Computed values

We ran r2SCAN meta-GGA on tetragonal CsSrBi in P4/nmm (pressure: 2 GPa) and found that its electron effective mass is 0.20 m0.

When monoclinic Y6ScInN8 in P2/m ((100) biaxial strain, ε = -0.5%) is calculated with PET-MAD-S 1.6 (machine-learned potential), the E_strain is 0.709 meV atom⁻¹ and the average of the two in-plane principal stresses (tension taken as positive) is -1.640 GPa.

We ran PBEsol+SOC on cubic CrCu2Pd in Fm-3m (remark: not the ground state) and found that its electronic density of states near the Fermi level (within about 0.2 eV) is 0.979 states/eV per atom, its maximum local spin moment is 3.308 μ_B and its largest orbital moment magnitude on any atom is 0.010 μ_B.

When Ni2CdZn2Se5 in I-4m2 is calculated with r2SCAN meta-GGA, the ρ_calc is 5.706 g/cm^3, the mean nearest-neighbour distance is 2.400 angstrom, the cell length a is 4.012 angstrom, the cell parameter along the c axis is 27.32 angstrom and the ⟨dNN⟩ (Ni site, 4-fold coordination) is 2.316 angstrom.

We ran MACE-MPA-0 (machine-learned potential) on rhombohedral Cd2Ga2O5 in R3m and found that its formation energy is -1.5 eV/atom.

When monoclinic VNi2Te6 in C2/m (pressure: 1.5 GPa) is calculated with rVV10, the cell length a is 12.32 angstrom, the length of lattice vector b is 3.762 angstrom, the cell parameter along the c axis is 10.73 angstrom, the ρ_calc is 6.853 g/cm^3, the mean nearest-neighbour distance is 2.614 angstrom and the minimum first-shell distance around Te is 2.576 angstrom.

When K2TeBr4I2 in C2/m is calculated with revTPSS (remark: doubtful: it includes the strain energy of another functional's geometry), the formation energy is -1.0 eV/atom.

We ran HSE06 hybrid DFT on tetragonal Nb4W5 in I4/mmm (uniaxial [110] strain of +3.6%) and found that its mean atomic volume is 17 Å³/atom.

We ran Hartree-Fock+SOC on trigonal KIrTe2 in P-3m1 and found that its mean atomic volume is 30 Å³/atom.

We ran DFT (PBEsol) on orthorhombic Ag3Cu3Sn2 in Pmmm and found that its K0 is 111 GPa.

When VMo2TaSe8 in P3m1 (+0.75% uniaxial strain along [11-20]) is calculated with rev-vdW-DF2, the net spin moment is 0.1 μB per atom.

When orthorhombic SiO2 (silicon dioxide) in P212121 (+2% biaxial strain in (010), no Poisson relaxation) is calculated with HSE06 hybrid DFT, the calculated direct gap Eg,dir is 7.447 eV. Measurements on unstrained SiO2 (P42/mnm) find an optical gap of 8.75 eV (single crystal, 290 K, optical absorption threshold).

We ran DFT (PBEsol) on Y5Nb2O12 in C2/m (+1% biaxial strain in the (001) plane) and found that its mean atomic volume is 13 Å³/atom.

We ran r2SCAN meta-GGA on rhombohedral BaCdSeTe in R3m and found that its electron effective mass is 0.16 m0.

When A15 trivanadium silicide in Pm-3n is calculated with DFT-LDA, the electronic density of states near the Fermi level (within about 0.2 eV) is 1.563 states/eV per atom.

When tetragonal Ce2AsCl2I in P4mm (uniaxial [001] strain of +3%) is calculated with PET-OMat-S (machine-learned potential), the E_strain is 5.562 meV atom⁻¹ and the uniaxial stress (+ tensile, − compressive) is 2.087 GPa.

We ran DFT-LDA on monoclinic TeSe3O8 in Pm and found that its calculated energy band gap is 3.4 eV.

We ran MS2 on germanium-I and found that its mean atomic volume is 23 Å³/atom. As measured, it has a volume of 22.64 Å³/atom (298 K, diffraction).

When monoclinic Rb2Ga2As2O in C2/m is calculated with r2SCAN meta-GGA, the median photon energy of the optical transitions is 4.688 eV.

We ran r2SCAN meta-GGA on TaIr5 in C2/m (on the lattice of TaPt5) and found that its elastic Debye temperature θD is 377.2 K.

We ran PBEsol+DMFT on hexagonal Nb2SiC in P63/mmc ((0001) biaxial strain, ε = +1%) and found that its calculated energy band gap is 0.0 eV.

We ran HSE06 hybrid DFT on monoclinic Co3Ni3Cu in Cm (remark: doubtful: it includes the strain energy of another functional's geometry) and found that its formation energy is 0.0 eV/atom.

When rhombohedral BaSnO3 (barium tin oxide) in R-3 (pressure: 10 GPa) is calculated with r2SCAN meta-GGA, the mean atomic volume is 15 Å³/atom. Experiment gives BaSnO3 (Pm-3m) at ambient pressure a volume of 13.87 Å³/atom (diffraction).

When cubic CuAlF4 in P-43m (pressure: 6 GPa) is calculated with mBJ, the electron effective mass is 0.64 m0.